crystal, symmetry, case, functional, remark, result, expt.
Cs4ZrSnI12, R-3m, +0.75% biaxial strain in the (11-20) plane, PET-MAD-S 1.6+D3(BJ) (machine-learned potential), -, cell volume per atom 43.4 A^3/atom, -
Cr3SiO8, "Pmmm, No. 47", -, r2SCAN, -, computed Eg 0.00 eV, -
GaB3N3As, "Pmm2, No. 25", -, MACE-MPA-0+D3(BJ) (machine-learned potential), without LO-TO splitting, highest phonon wavenumber at q = 0 (without LO–TO splitting) 1192 cm^-1, -
SrPbSbI, "Pmm2, No. 25", with the lattice vectors of SrPbAsI, PBE+D3(BJ), -, mean nearest-neighbour distance 3.001 Å; average Sb-site bond length (4 nearest neighbors) 2.993 Å, -
Pb2TiSnO6, "Pmm2, No. 25", (001) in-plane biaxial strain of -2.4%, PBEsol, doubtful, longest O bond length in the first coordination shell 2.423 Å, -
InGa2AlAs4, "Pm, No. 6", -, HSE06@PBE, -, computed min. direct gap 1.289 eV, -
Ti3MoSi2C6, "C2, No. 5", -, LDA, -, DOS within ~0.4 eV of EF 0.461 states/eV per atom, -
ZrTiSi2, "Pmn21, No. 31", under uniaxial strain of -3% in the [100] direction, LDA, -, DOS within ~0.2 eV of EF 0.326 states/eV per atom, -
Sc6BiSb, P-6m2, -, SevenNet-l3i5 (machine-learned potential), -, bulk modulus B 71 GPa, -
Cd2AsI, "P-6m2, No. 187", at p = 0.5 GPa, PBEsol, -, cell volume per atom 25.9 A^3/atom, -
GaTaC2, "P63mc, No. 186", with the lattice vectors of GaVC2, PBE, -, frequency of the lowest Γ-point optical mode (negative values denote imaginary frequencies) 47.68 cm^-1, -
antiferrodistortive strontium titanate, -, -, PBE, -, cell volume per atom 12.2 A^3/atom, volume = 11.84 Å³/atom (diffraction)
silver indium selenide, "I4/mcm, No. 140", -, LDA, -, formation energy from the elements -0.14 eV per atom, AgInSe2 (I-42d): formation enthalpy = -241.8 kJ/mol
Fe3Co5, Pmm2, -, LDA, -, total magnetic moment per atom 2.04 μB/atom, -
In3AlO6, "R3, No. 146", "+1.5% shear, axes [11-20] and [0001]", PBE, -, conduction-band effective mass 0.19 m₀, -
Zn3HgSe4, Pm, -, HSE06+D3(BJ), -, computed min. direct gap 1.583 eV, -